{"formula": "RbScCrF6", "sg": "P4mm", "xc": "r2SCAN+U", "cell volume per atom [A^3/atom]": 16.3}
{"formula": "Y2PuRu", "sg": "#123", "xc": "PBE", "cell volume per atom [A^3/atom]": 25.7}
{"formula": "DyMg7", "sg": "Im-3m", "xc": "PBE", "cell volume per atom [A^3/atom]": 24.3}
{"formula": "Li2Cr3SnO8", "sg": "#166", "xc": "r2SCAN", "cell volume per atom [A^3/atom]": 10.6}
{"formula": "Na2ZrGe2O7", "sg": "#15", "xc": "PBEsol", "cell volume per atom [A^3/atom]": 12.9}
{"formula": "BaIrGe2As", "sg": "I4mm", "xc": "r2SCAN", "cell volume per atom [A^3/atom]": 21.4}
{"formula": "LiYO2", "sg": "#14", "xc": "PBEsol", "cell volume per atom [A^3/atom]": 10.8}
{"formula": "LiTmO2", "sg": "I41/amd", "xc": "r2SCAN", "cell volume per atom [A^3/atom]": 12.0}
{"formula": "Ti2BeGe2", "sg": "#127", "xc": "r2SCAN", "cell volume per atom [A^3/atom]": 14.8}
{"formula": "UPS", "sg": "#129", "xc": "LDA", "cell volume per atom [A^3/atom]": 17.4, "experimental value": "volume = 19.34 Å³/atom (diffraction)"}
{"formula": "Rb2AlF5", "sg": "#123", "xc": "r2SCAN", "cell volume per atom [A^3/atom]": 18.0}
{"formula": "CsInBr3", "sg": "#164", "xc": "r2SCAN+rVV10", "cell volume per atom [A^3/atom]": 41.8}
{"formula": "LuSeF", "sg": "#129", "xc": "r2SCAN", "cell volume per atom [A^3/atom]": 16.8}
{"formula": "Sc2NiRh", "sg": "#225", "xc": "r2SCAN", "cell volume per atom [A^3/atom]": 16.1}
{"formula": "Pd2ZnAl", "sg": "#225", "xc": "r2SCAN", "cell volume per atom [A^3/atom]": 14.0}
{"formula": "AcOBr", "sg": "P4/nmm", "xc": "r2SCAN+D4", "cell volume per atom [A^3/atom]": 22.9, "experimental value": "volume = 22.62 Å³/atom (diffraction)"}